| crystal | space group | case | method | remark | result | observed |
|---|---|---|---|---|---|---|
| ordered Sc0.75Al0.25N | Cmmm, No. 65 | biaxial ε_∥ = +0.8%, (001) plane | RPBE | - | V/N 11 Å³ per atom | - |
| MnGeSeTe | R3m | - | GGA-PBEsol | not the ground state; doubtful | near-Fermi-level density of states (DOS, window half-width ≈ 0.2 eV) 0.328 states/eV per atom; spin polarization near the Fermi level -21.77 % | - |
| Hf4Sr2PbBaO12 | I4/mmm, No. 139 | biaxial ε_∥ = +1%, (001) plane | PET-OMat-S (machine-learned potential) | - | strain energy E_s 3.159 meV per atom; mean in-plane normal stress in the tension-positive convention 3.447 GPa | - |
| InYN2 | P4/mmm, No. 123 | - | r²SCAN | doubtful | near-Fermi-level density of states (DOS, window half-width ≈ 0.2 eV) 0.007 states/eV per atom | - |
| VInMg2O6 | Cc, No. 9 | - | WC | doubtful | CBM effective mass 4.43 mₑ | - |
| Ag2PbO2 (silver plumbite) | C2/c, No. 15 | - | GGA-PBE | - | mass density 8.094 g/cm^3; average nearest-neighbor distance ⟨d_NN⟩ 2.140 Å; lattice constant a 8.798 Å; b 9.129 Å; c 6.238 Å; angle between the a and c axes of the conventional cell 131.8 ° | b = 8.704 Å (crystal structure refinement, on the paper's own axes) |
| SnPbSeTe | R3m, No. 160 | - | PET-OMat-S (machine-learned potential) | - | V/N 32 Å³ per atom | - |
| ZnSnO3 (zinc tin trioxide) | C2/m, No. 12 | uniaxial [010] strain of +1.2% | rigid-ion Morse (force field) | - | strain energy E_s 1.259 meV per atom; uniaxial stress σ (positive in tension) 2.760 GPa | - |
| Ni2W3 | I4/mmm, No. 139 | - | GGA-PBE | - | mass density 15.85 g/cm^3; average nearest-neighbor distance ⟨d_NN⟩ 2.589 Å; lattice constant a 3.155 Å; c 14.09 Å; mean distance between the tungsten site and the 12 closest atoms 2.796 Å | - |
| ordered Ge0.5Si0.5O2 | P21, No. 4 | biaxial ε_∥ = +1.6%, (001) plane | GGA-PBEsol | - | longest Ge–neighbour distance in the first coordination sphere 1.755 Å; ε_⊥ (normal to the (001) plane) -0.080 % | - |
| V2LiO5 | Pnma, No. 62 | - | TPSS | - | maximum local spin moment 0.863 μ_B | - |
| TaVO4 | I41md, No. 109 | biaxial ε_∥ = -1%, (001) plane | GGA-PBEsol | - | V/N 11 Å³ per atom | - |
| GaIn2ScN4 | P3m1, No. 156 | 2.5 GPa | GW (G0W0@PBE) | - | calculated band-gap energy 1.5 eV | - |
| Zn3SeTe2 | P3m1, No. 156 | - | GGA-PBEsol | - | hole conductivity effective mass (directional harmonic mean) 0.223 mₑ | - |
| V2Ba5SbO10 | Cm, No. 8 | - | PBE+U | - | lattice constant a 7.950 Å; b 8.070 Å; c 10.31 Å; angle between the a and c axes of the conventional cell 112.5 ° | - |
| InAlZnO4 | R3m | -1% biaxial strain in the (0001) plane | SevenNet-0 (machine-learned potential) | - | strain energy E_s 1.887 meV per atom; mean in-plane normal stress in the tension-positive convention -2.627 GPa | - |